Compound	Symmetry	System	experiment	Functional	Remark	Result
W2S3Te	-	sheet	-	r2SCAN+rVV10	doubtful	EA 4.32 eV
HfTiW2Si2	Amm2, No. 38	-	-	HISS	-	V/N 15.5 Å^3/atom
Zn2SSe	Cm, No. 8	Cm order with 61% unlike pairs	-	HSE	-	theoretical E_gap 2.78 eV
CO2	P42/mnm, No. 136	at 3 GPa	CO2 (alpha-CO2 (cubic), Pa-3): highest zone-centre phonon 2344 cm⁻¹ (film, 65 K, infrared transmission spectroscopy)	rVV10	without LO-TO splitting	highest Γ-point phonon frequency 2282 cm⁻¹